Task: estimate the GGA-PBEsol result for Ga3PAs2 [Pmm2] (+3% biaxial strain in the (100) plane).
Answer: elastic strain energy 17.80 meV per atom and average in-plane stress (tensile positive) 4.417 GPa

Task: estimate the LDA result for GeSnSeTe [P-6m2] (remark: without LO-TO splitting).
Answer: highest optical phonon frequency at Γ 232 cm-1

Q: What does r2SCAN+D3(BJ) give for ordered Ga₀.₅Al₀.₅P [P-4m2, tetragonal]?
A: The C33 is 141.7 GPa, the C44 is 68.98 GPa, the ν (Hill average) is 0.258, the Vickers hardness HV from an empirical formula is 8.118 GPa, the longitudinal sound speed in the polycrystalline material is 7.130 km/s and the polycrystalline transverse sound velocity is 4.074 km/s.

Task: estimate the r²SCAN result for Bi₂Mg₂Ba [P-3m1, trigonal].
Answer: C33 65.91 GPa, C44 26.68 GPa, ν (Hill average) 0.222, longitudinal sound speed in the polycrystalline material 3.410 km/s, polycrystalline transverse sound velocity 2.038 km/s and Debye temperature (elastic) 206.9 K

Task: estimate the GGA-PBE result for K2CuAs [Cmcm] (remark: doubtful).
Answer: average high-frequency dielectric constant 6.606 and orientationally averaged refractive index in the long-wavelength limit 2.570

In experiments on I (Cmce) at ambient pressure, the band gap is 1.3 eV.
Task: estimate the GGA-PBE result for I [Fmmm, orthorhombic] (P = 2 GPa).
Answer: calculated band-gap energy 0.00 eV

Q: What does GGA-PBEsol give for Ge₂C [P3m1, trigonal] (P = 4 GPa)?
A: The lattice parameter a is 3.190 Å, the lattice constant c is 19.60 Å, the density ρ is 6.048 g/cm³, the shortest bond length from Ge to its first coordination sphere is 1.958 Å and the volume change is -3.557 %.

Task: estimate the GGA-PBEsol result for Ga₂InYO₆ [P-3m1, trigonal] (-1.5% isotropic strain within the (0001) plane).
Answer: electron effective mass 0.29 m_e

Q: What does r²SCAN give for Pb3HfTi2O9 [Pmm2]?
A: The calculated lowest direct band-gap energy E_dir is 2.627 eV.

Task: estimate the GGA-PBE result for TiTaRu2 [P4/mmm] (-1% uniaxial strain along [001]).
Answer: lattice parameter a 3.126 Å, lattice constant c 6.247 Å, density ρ 11.73 g/cm³, nearest-neighbor distance averaged over all atoms 2.693 Å, shortest bond length from Ru to its first coordination sphere 2.680 Å and d_max from Ru to its first coordination shell 3.214 Å

Q: What does GGA-PBEsol give for Pt₃PdTi₄Ge₄ [P-43m, cubic]?
A: The C44 is 83.44 GPa, the ν (Hill average) is 0.331, the longitudinal sound speed in the polycrystalline material is 5.102 km/s, the polycrystalline transverse sound velocity is 2.562 km/s and the Debye temperature (elastic) is 331.4 K.

Task: estimate the PBE+U result for NbFePb₂O₆ [Fm-3m, cubic].
Answer: lattice parameter a 8.093 Å

Q: What does MACE-MPA-0+D3(BJ) (machine-learned potential) give for ScIn3N4 [Pm-3m]?
A: The V/N is 12.4 Å^3/atom.

Q: What does LDA give for ordered W₀.₅Mo₀.₅S₂ [P-3m1, trigonal] (-3% isotropic strain within the (0001) plane)?
A: The elastic strain energy is 32.45 meV per atom and the average in-plane stress (tensile positive) is -10.74 GPa.

Q: What does MACE-MPA-0 (machine-learned potential) give for SnHgCu₂O₄ [I-42m, tetragonal] (remark: doubtful: it relaxed to a cell whose proportions differ from the given one's by over 8%)?
A: The formation energy per atom is -0.79 eV atom⁻¹.

Task: estimate the GGA-PBEsol result for NiPt₂Os [P4/mmm, tetragonal] (remark: doubtful).
Answer: mean carrier speed at the Fermi energy 3.348 10⁵ m/s